DFT-HSE06 gives V$_{2}$Co$_{2}$MgO$_{8}$ (#12) a high-frequency relative permittivity of 4.17, an index of refraction (n) of 2.04, a double refraction of 0.137, a reflectivity below the band gap of 0.117 and an electronic polarizability α$_{e}$ of 17.5 Å³ per formula unit. DFT-HSE06 gives Bi$_{2}$TeO$_{6}$ (#14) a high-frequency relative permittivity of 3.99, an index of refraction (n) of 2.00, a double refraction of 0.114, a reflectivity below the band gap of 0.111 and an electronic polarizability α$_{e}$ of 17.4 Å³ per formula unit. DFT-r2SCAN predicts that BaP8 (P-1) has a high-frequency relative permittivity of 9.88, a phonon contribution to the static permittivity of 2.54, an index of refraction (n) of 3.14, a double refraction of 0.307, a reflectivity below the band gap of 0.268 and an electronic polarizability α$_{e}$ of 36.2 Å³ per formula unit. DFT-HSE06 gives TaLaO$_{4}$ (#61) a high-frequency relative permittivity of 4.35, an index of refraction (n) of 2.09, a double refraction of 0.063, a reflectivity below the band gap of 0.124 and an electronic polarizability α$_{e}$ of 10.5 Å³ per formula unit. In the lab, TaLaO4 (monoclinic P21/c) shows an electronic permittivity of 4.63 (ceramic, 300 K, infrared reflectivity fit).